{"formula": "Ag3CuNi2Sn2", "sg": "Pm, #6", "xc": "DFT-PBEsol", "remark": "doubtful: the average over energy may be far from the value at the Fermi level itself, and can even change the other way", "density of states within about 0.2 eV of the Fermi level [states/eV per atom]": 0.430}
{"formula": "SiO2", "sg": "P2_12_12_1, #19", "case": "(100) in-plane biaxial strain of -1.5%", "xc": "DFT-PBE", "volume [Å³ per atom]": 14.8, "measured": "unstrained SiO2 (P212121): volume = 15.57 Å³/atom (diffraction)"}
{"formula": "FeSi", "sg": "F-43m, #216", "xc": "DFT-r2SCAN", "remark": "doubtful", "formation energy [eV per atom]": 0.88, "measured": "FeSi (P213): formation enthalpy = -80.3 kJ/mol (298 K)"}
{"formula": "Na2Zn2O3", "sg": "P21/c", "case": "-1.2% biaxial strain in the (100) plane", "xc": "mBJ", "hole mass (harmonic mean over directions) [m_e]": 1.270}